Calculated properties

| Crystal | Space group | Method | Remark | Volume [A^3/atom] | experiment |
|---|---|---|---|---|---|
| FeIr5 intermetallic | No. 8 | MACE-MPA-0 (machine-learned potential) | - | 14.1 | - |
| MgIn8 intermetallic | No. 139 | PBEsol | - | 24.9 | - |
| TaW2Mo5 intermetallic | No. 131 | PBEsol | - | 15.6 | - |
| vanadium indium fluoride VInF3 | No. 12 | PET-OMat-S (machine-learned potential) | - | 20.0 | - |
| RbICl6 | No. 166 | SCAN | - | 30.4 | - |
| barium molybdenum tungsten oxide Ba6MoWO12 | No. 148 | vdW-DF3-opt1 | - | 18.2 | - |
| V3Mo8 intermetallic | No. 12 | r2SCAN+SOC | - | 14.9 | - |
| BaW2O6 | P-31m | SOGGA | - | 15.2 | - |
| Ba2Au2Sn intermetallic | No. 71 | SevenNet-0 (machine-learned potential) | - | 31.7 | - |
| Mg6STe5 | No. 12 | PET-OMat-S (machine-learned potential) | - | 25.2 | - |
| VCr5Pd2 intermetallic | No. 115 | HSE06 | - | 12.5 | - |
| K2Ni4TeSe3 | No. 38 | r2SCAN | - | 21.1 | - |
| cobalt rhenium oxide CoRe2O8 | No. 164 | rev-vdW-DF2 | - | 15.5 | - |
| strontium silver telluride SrAg2Te2 | No. 164 | HSE06 | - | 29.6 | - |
| Ba4Au2O | I4/mmm | PBEsol | - | 32.0 | - |
| GaAlSe3 | Cc | r2SCAN | - | 25.1 | - |
| TiO2-II | No. 60 | Buckingham (force field) | - | 10.0 | TiO2 (P42/mnm): volume = 10.38 Å³/atom (diffraction) |
| HfZr2S3Se3 | Cm | rev-vdW-DF2 | - | 23.6 | - |
| CsSnSbBr6 | No. 149 | r2SCAN | - | 43.8 | - |
| yttrium aluminum oxide YAl3O6 | No. 15 | HSE06 | - | 10.6 | - |
| TeS | No. 5 | LDA | doubtful: it relaxed to a cell whose proportions differ from the given one's by over 8% | 25.6 | - |
| zirconium titanium oxide ZrTi3O8 | No. 6 | rigid-ion Morse (force field) | - | 12.0 | - |
| silver copper sulfide Ag4CuS2 | No. 166 | PBEsol | - | 17.4 | - |
| ZrNbCo4 intermetallic | No. 216 | PET-OMat-S (machine-learned potential) | - | 13.2 | - |
| Ir2CoZn intermetallic | No. 119 | r2SCAN | - | 12.9 | - |
| CoNi3Al3 intermetallic | No. 44 | MACE-MPA-0 (machine-learned potential) | - | 12.2 | - |
| SrCa2Mg2Ga2 intermetallic | No. 166 | PET-OMat-S (machine-learned potential) | - | 28.6 | - |
| Hg2AlGa3Se4Te4 | C2 | PET-OMAD-S (machine-learned potential) | - | 28.4 | - |
| niobium molybdenum germanide Nb6Mo5Ge | No. 71 | r2SCAN | - | 16.7 | - |
| InGa3AlAs3Sb2 | No. 8 | r2SCAN | - | 26.3 | - |
| CuGa2AsTe2 | I-4m2 | r2SCAN | - | 25.7 | - |
| Ba3Sr intermetallic | No. 187 | r2SCAN | - | 63.6 | - |